DFT results

Q: What does r²SCAN give for LiZrNbAg (No. 25) ((100) biaxial strain, ε∥ = +2%, ε⊥ = 0) (remark: doubtful)?
A: The E_strain is 8.026 meV atom⁻¹.

Q: What does PBE+SOC give for Cs2Pb2Cl3Br3 (No. 115)?
A: The me* is 0.12 m_e.

Q: What does HSE06@PBE give for 4H-SiC (+0.5% isotropic strain within the (0001) plane)?
A: The calculated direct gap Eg,dir is 4.407 eV.
As measured, unstrained SiC (3C, F-43m) has a smallest direct gap of 6.0 eV (298 K).

Q: What does GGA-PBEsol give for CsCl-type LaHg (Pm-3m) (+3% biaxial strain in the (001) plane)?
A: The DOS near EF (about ±0.2 eV) is 1.312 states/eV per atom, the Fermi velocity averaged over the Fermi surface is 3.623 10⁵ m/s and the average of the two in-plane principal stresses (tension taken as positive) is 0.915 GPa.

Q: What does GGA-PBE give for B1 ZnO (remark: doubtful: it includes the strain energy of another functional's geometry)?
A: The ΔEf is -1.27 eV per atom.
Experiment gives ZnO (zincite, P63mc) a formation enthalpy of -348.28 kJ/mol, or -1.8048 eV/atom (298 K).

Task: estimate the r²SCAN result for NbMoPt6 (P-6m2).
Answer: V/N 15.5 Å^3/atom

Q: What does HSE give for Mo2Se3Te (No. 31)?
A: The calculated direct gap Eg,dir is 1.268 eV.
In the lab, Mo2Se3Te (alloy, P63/mmc) shows an optical gap of 1.42 eV (1 layer, photoluminescence peak).

Task: estimate the GGA-PBEsol result for NaLaHf2O6 (No. 121) (uniaxially strained by -1% along [001]).
Answer: hole effective mass (harmonic mean over directions) 1.148 m_e, E_strain 1.437 meV atom⁻¹ and uniaxial stress (+ tensile, − compressive) -3.392 GPa

Task: estimate the PBE+D3(BJ) result for WReSe4 (P-6m2) (remark: doubtful).
Answer: largest atomic spin magnetic moment 0.339 μ_B

Q: What does r²SCAN give for MgScInC (No. 187)?
A: The V/N is 18.8 Å^3/atom.

Q: What does GGA-PBE give for PbB2GeO6 (No. 148) (-1.5% isotropic strain within the (0001) plane)?
A: The lattice parameter a is 4.773 angstrom, the c-axis lattice parameter is 17.18 angstrom, the ρ is 5.842 g/cm3, the mean nearest-neighbour (NN) spacing is 1.554 angstrom, the minimum distance from B to its nearest neighbors is 1.382 angstrom and the longest B–neighbour distance in the first coordination sphere is 1.382 angstrom.

Task: estimate the GGA-PBEsol result for YInN2 (No. 12).
Answer: ρ 7.125 g/cm3, mean nearest-neighbour (NN) spacing 2.346 angstrom, lattice parameter a 17.45 angstrom, lattice constant b 3.379 angstrom, c-axis lattice parameter 5.800 angstrom and interaxial angle β in the conventional cell 108.6 °

Q: What does GGA-PBE give for Tl2Ga2SeTe3 (No. 42) (remark: doubtful: the gap is so narrow that the bands may be inverted)?
A: The me* is 0.14 m_e.

Q: What does GGA-PBE give for CdZn4Se5 (No. 119) (-2.4% isotropic strain within the (001) plane)?
A: The V/N is 24.2 Å^3/atom.

Q: What does revTPSS give for Nb2Si3C5 (R3m)?
A: The DOS near EF (about ±0.2 eV) is 0.356 states/eV per atom.

Q: What does GGA-PBEsol give for rutile VO2 (P42/mnm)?
A: The V/N is 9.6 Å^3/atom.
As measured, it has a volume of 9.77 Å³/atom (diffraction).

Task: estimate the GGA-PBE result for Co3Ni2Ru (No. 164).
Answer: ΔEf 0.10 eV per atom

Q: What does Tersoff (force field) give for CSi3 (No. 156) (uniaxially strained by -0.5% along [0001]) (remark: without LO-TO splitting)?
A: The highest optical phonon frequency at Γ is 865 cm^-1.

Q: What does GGA-PBEsol give for FePt (No. 187)?
A: The net magnetic moment μ is 1.56 Bohr magnetons per atom.
Measurements on FePt (L1_0, P4/mmm) find a saturation moment per atom of 1.7 μB (approximate value, magnetometry).

Task: estimate the GW (G0W0 from PBE) result for AlGaN2 (P3m1).
Answer: calculated energy gap 4.06 eV

Task: estimate the PBE+D3(BJ) result for SnSeTe (No. 187).
Answer: DOS near EF (about ±0.2 eV) 0.580 states/eV per atom

Q: What does PET-OMAD-S (machine-learned potential) give for SnGeS4 (No. 82)?
A: The C44 is 17.90 GPa.

Q: What does PET-MAD-S 1.6 (machine-learned potential) give for NaLiCl2 (No. 123) (remark: without LO-TO splitting)?
A: The highest optical phonon frequency at Γ is 246 cm^-1.

Q: What does GGA-PBE give for B2 RuAl (uniaxially strained by -2.4% along [001])?
A: The ρ is 7.919 g/cm3, the mean nearest-neighbour (NN) spacing is 2.594 angstrom, the minimum distance from Ru to its nearest neighbors is 2.594 angstrom, the longest Ru–neighbour distance in the first coordination sphere is 2.594 angstrom and the mean ε_trans is 0.779 %.
In the lab, unstrained RuAl (B2, Pm-3m) shows a density of 7.95 g/cm³.